La2IrSi3 (P6/mmm, hexagonal), (20-21) surface plane / r²SCAN / workfunction: 3.56 eV
ThNF (R-3m, rhombohedral) / r2SCAN+D4 / ΔEf: -3.18 eV atom⁻¹
TaRuH (Pmma, orthorhombic) / r2SCAN+rVV10 / ρ_calc: 14.20 g cm⁻³ / E_coh: 6.02 eV atom⁻¹ / electronic DOS g(EF): 0.64 per eV per atom
cubic CsLiMoO4 / r²SCAN / ion-clamped dielectric constant (r²SCAN): 2.46; vs observed: electronic permittivity 2.47 (from refractive indices by prism coupling, on a single crystal)
YAgTe2 (P-42_1m, tetragonal) / HSE / calculated band-gap energy: 1.45 eV
Cu2CdI4 (I222, orthorhombic) / optB86b-vdW / ρ_calc: 5.39 g cm⁻³ / E_compound − E_competing phases: 36 meV/atom
ordered Mg0.25Zn0.75Te (Pnma, orthorhombic), Sb_Te center / the study of a defect (r2SCAN+rVV10, against HSE06's band edges, with one trapped carrier's self-interaction removed) / defect formation energy at mid-gap under the most favorable growth conditions: 0.36 eV / acceptor PL peak energy: 1.40 eV / defect capture barrier Eb (classical): 1.61 eV
Ca on MgS-capped InP(110) (cap thickness: 2 atomic layers) / r2SCAN / n-type Schottky barrier height: -0.305 eV
alpha-SnSe / r2SCAN+rVV10 / average volume per atom: 27.2 A^3/atom; vs observed: SnSe (Fm-3m): volume 27.27 Å³/atom (diffraction)
Ge grown at 900 °C and doped with Ga to 10^20 cm⁻³ / r2SCAN / base-10 logarithm of the hole concentration per cm³: 20.00 / supersaturation in energy terms: -0.715 eV
C49 TiSi2 / GGA-PBE / ρ_calc: 4.01 g cm⁻³ / E_compound − E_competing phases: -50 meV/atom / E_coh: 5.36 eV atom⁻¹ / electronic DOS g(EF): 0.26 per eV per atom; vs observed: density 3.9 g/cm³ (C49)
HfSnO4 (Cmmm, orthorhombic) / a fit to the RPA's screening (on r2SCAN's bands) / inverse screening length μ: 1.45 Å⁻¹
TlCu4Ga3Cl16 (Cc, monoclinic) / r²SCAN / average volume per atom: 25.9 A^3/atom
MgMnAu5Zn3 (P6_3mc, hexagonal) / r²SCAN / ΔEf: -0.32 eV atom⁻¹
Cs2SnO3 (Cmcm, orthorhombic) / r²SCAN / ion-clamped dielectric constant (r²SCAN): 3.40
MoNiSi (Pnma, orthorhombic), (210) surface plane / learned potential, on a structure that it relaxed and DFT didn't / MLIP adsorption energy E_ads of C at the MLIP-relaxed geometry: 2.17 eV / MLIP adsorption energy E_ads of O at the MLIP-relaxed geometry: -0.82 eV / adsorption energy of C relative to that of O from a machine-learned potential (structures relaxed with the same potential): 3.00 eV
KH4F5 (P4/nbm, tetragonal) / HSE / calculated direct gap Eg^dir: 10.02 eV
CdSb2O4 (P2_1/m, monoclinic) / HSE / calculated direct gap Eg^dir: 3.50 eV
Cu3Si (Pmmn, orthorhombic) / GGA-PBEsol / ΔEf: -0.12 eV atom⁻¹; vs observed: Cu3Si (phase not stated): formation enthalpy -13.6 kJ/mol
Ti2Ge3Se (Cmcm, orthorhombic), (010) surface plane / r²SCAN / surface energy γ: 0.34 J m-2
Si grown at 1200 °C and doped with B to 10^18.15 cm⁻³ / HSE (25% exact exchange in Si, 33% in Ge) defect energies with mass action / base-10 logarithm of the hole concentration per cm³: 18.11 / log₁₀(solubility/cm⁻³): 19.68 / supersaturation in energy terms: -0.569 eV
CaCoAlO4 (P2_1/m, monoclinic) / r²SCAN / ρ_calc: 4.21 g cm⁻³
Ca(PF6)Cl (P-1) / r²SCAN / magnetic moment: 0.00 μ_B/atom
LaCuAs2 (P4/nmm, tetragonal) / r²SCAN / magnetic moment: 0.00 μ_B/atom